First-principles data

Compound	Symmetry	Case	Theory	Volume [Å³ per atom]	experiment
beta-tin monosulfide	No. 63	-	PBEsol	23	SnS (Pnma): volume 24.54 Å³/atom (diffraction)
SrB6	Pm-3m	-	r2SCAN+D3(BJ)	10	-
ZnWO4	P2/c	+1% biaxial strain in the (010) plane	HSE06	11	unstrained ZnWO4 (P2/c): volume 11.07 Å³/atom (293 K, diffraction)
tetragonal Sn4Ag3MgBa2	No. 115	-	BEEF-vdW	29	-